Crystal	Space group	System	measured	Theory	Remark	Result
WNbS4	#8	-4.5% axial strain in the [010] direction	-	GFN1-xTB (tight binding)	-	computed E_gap 0.00 eV
rock-salt strontium selenide	#225	at a pressure of 2 GPa	SrSe (Fm-3m) at ambient pressure: volume 30.23 Å³/atom (diffraction)	PET-MAD-S 1.6+D3(BJ) (machine-learned potential)	-	average volume per atom 29.1 Å3/atom
chromium sulfur bromide	#59	+1.6% axial strain in the [001] direction	-	rev-vdW-DF2	-	average volume per atom 22.3 Å3/atom
LuYMg8Rb2Sb8	#12	(001)-plane biaxial strain: +2%, cell clamped out of plane	-	revPBE	-	average electron effective mass 0.28 mₑ
NaK5Se3	#189	-	-	GGA-PBE	-	average volume per atom 37.3 Å3/atom
Al2SnGeO6	#146	(0001)-plane biaxial strain: +2.4%	-	GLLB-SC	-	computed smallest direct gap 2.671 eV
α-gallium orthophosphate	-	(0001)-plane biaxial strain: +1.2%	unstrained GaPO4 (P3121): volume 12.74 Å³/atom (293 K, diffraction)	SevenNet-0 (machine-learned potential)	-	average volume per atom 13.9 Å3/atom
FeAgC2O6	#148	-1% axial strain in the [0001] direction	-	PET-OMat-S (machine-learned potential)	not the ground state	average volume per atom 11.3 Å3/atom